DFT results

Task: estimate the LDA result for CdI2-type TiTe2 (remark: doubtful: it includes the strain energy of another functional's geometry).
Answer: formation enthalpy -0.75 eV/atom
Experimentally, TiTe2 (P-3m1) has a formation enthalpy of -50.9 kcal/mol.

Q: What does revTPSS give for Pb3S2Se (space group #164)?
A: The formation enthalpy is -0.57 eV/atom.

Q: What does r2SCAN give for AuCuSnBi intermetallic (space group #156) (remark: doubtful: it includes the strain energy of another functional's geometry)?
A: The formation enthalpy is 0.01 eV/atom.

Task: estimate the PBE result for Cs12O2Br5Cl3 (space group #155) (remark: doubtful: it includes the strain energy of another functional's geometry).
Answer: formation enthalpy -1.64 eV/atom

Task: estimate the AM05 result for vanadium nickel silicide (VNiSi) (space group #216) (remark: doubtful: it includes the strain energy of another functional's geometry).
Answer: formation enthalpy -0.36 eV/atom

Task: estimate the PBEsol result for Sn2GeSeTe2 (space group #156).
Answer: formation enthalpy -0.26 eV/atom

Task: estimate the PET-OMat-S (machine-learned potential) result for SrPdCdGa2 intermetallic (space group #129).
Answer: formation enthalpy -0.54 eV/atom

Q: What does MACE-MPA-0 (machine-learned potential) give for CaZnCd2O4 (space group P-42m)?
A: The formation enthalpy is -1.69 eV/atom.

Task: estimate the PBEsol result for a two-dimensional crystal of ordered WSe0.5Te1.5 (space group #12) (1L) (remark: doubtful: it includes the strain energy of another functional's geometry).
Answer: formation enthalpy -0.07 eV/atom

Task: estimate the PBEsol result for CrAu3 intermetallic (space group #221).
Answer: formation enthalpy 0.09 eV/atom

Q: What does PET-OMat-S (machine-learned potential) give for ordered Hg0.4Zn0.6S (space group #160)?
A: The formation enthalpy is -0.51 eV/atom.

Q: What does PBEsol give for Nb2CN (space group Pmmn)?
A: The formation enthalpy is -0.94 eV/atom.

Task: estimate the SevenNet-l3i5 (machine-learned potential) result for ordered CuHf1.5Zr0.5 (space group #8) (remark: doubtful: it relaxed to a cell whose proportions differ from the given one's by over 8%).
Answer: formation enthalpy -0.11 eV/atom

Task: estimate the r2SCAN+rVV10 result for Sn2PbGe5Te2Se6 (space group #8) (remark: doubtful: it includes the strain energy of another functional's geometry).
Answer: formation enthalpy -0.23 eV/atom

Q: What does LDA give for Ni2GaAl2 intermetallic (space group #156)?
A: The formation enthalpy is -0.60 eV/atom.

Task: estimate the PBE result for barium strontium bismuth antimonide (BaSrBi3Sb3) (space group #115).
Answer: formation enthalpy -0.51 eV/atom

Task: estimate the PET-MAD-S 1.6 (machine-learned potential) result for MnP-type PtGe (space group #62).
Answer: formation enthalpy -0.46 eV/atom
Experimentally, it has a formation enthalpy of -90.79 kJ/mol (direct synthesis calorimetry).

Task: estimate the MACE-MPA-0 (machine-learned potential) result for monoclinic Nb6C5 (space group #12).
Answer: formation enthalpy -0.61 eV/atom

Q: What does PET-OMAD-S+D3(BJ) (machine-learned potential) give for Al2AsSb (space group Pmn21)?
A: The formation enthalpy is -0.18 eV/atom.

Task: estimate the RPBE result for HfSiO4 (space group #216) (remark: doubtful: it includes the strain energy of another functional's geometry).
Answer: formation enthalpy -3.00 eV/atom
Experimentally, HfSiO4 (hafnon (zircon structure), I41/amd) has a formation enthalpy of -2050.6 kJ/mol (298 K, drop solution calorimetry).

Q: What does SevenNet-0 (machine-learned potential) give for a sheet of Sb2SeTe2 (space group R3m) (1 layer) (remark: doubtful: it includes the strain energy of another functional's geometry)?
A: The formation enthalpy is -0.17 eV/atom.

Task: estimate the PET-OMAD-S (machine-learned potential) result for a sheet of Pt2Pd2Se4TeS3.
Answer: formation enthalpy -0.24 eV/atom

Q: What does r2SCAN give for magnesium zinc cadmium oxide (MgZn2CdO4) (space group #6)?
A: The formation enthalpy is -1.80 eV/atom.

Task: estimate the MACE-MPA-0 (machine-learned potential) result for a two-dimensional crystal of ordered Sb2Se0.5S2.5.
Answer: formation enthalpy -0.24 eV/atom

Task: estimate the r2SCAN result for ordered Mg0.25Zn0.75O (space group #221).
Answer: formation enthalpy -1.89 eV/atom

Task: estimate the LDA result for GeSiN2O (space group #9) (remark: doubtful: it includes the strain energy of another functional's geometry).
Answer: formation enthalpy -1.44 eV/atom

Q: What does r2SCAN+D3(BJ)-ATM give for titanium tantalum vanadium oxide (Ti2TaVO8) (space group #1) (remark: doubtful: it includes the strain energy of another functional's geometry)?
A: The formation enthalpy is -3.13 eV/atom.

Task: estimate the PBE result for ordered Sn0.5Ge0.5O2 (space group #109) (remark: doubtful: it includes the strain energy of another functional's geometry).
Answer: formation enthalpy -1.57 eV/atom

Q: What does PBE give for Au4PbSiP4 (space group #38) (remark: doubtful: it includes the strain energy of another functional's geometry)?
A: The formation enthalpy is -0.03 eV/atom.

Q: What does SevenNet-l3i5 (machine-learned potential) give for ordered Ta0.25Nb0.75N (space group #187)?
A: The formation enthalpy is -1.08 eV/atom.

Task: estimate the PBEsol result for α-CsReO4 (space group #141).
Answer: formation enthalpy -1.93 eV/atom
Experiment gives CsReO4 (Pnma) a formation enthalpy of -1076 kJ/mol (298 K).

Task: estimate the PBE result for WTe2 (space group Pmn21) (remark: doubtful: it includes the strain energy of another functional's geometry).
Answer: formation enthalpy -0.06 eV/atom
As measured, it has a formation enthalpy of -38 kJ/mol (single crystal, 298.15 K, fluorine combustion calorimetry).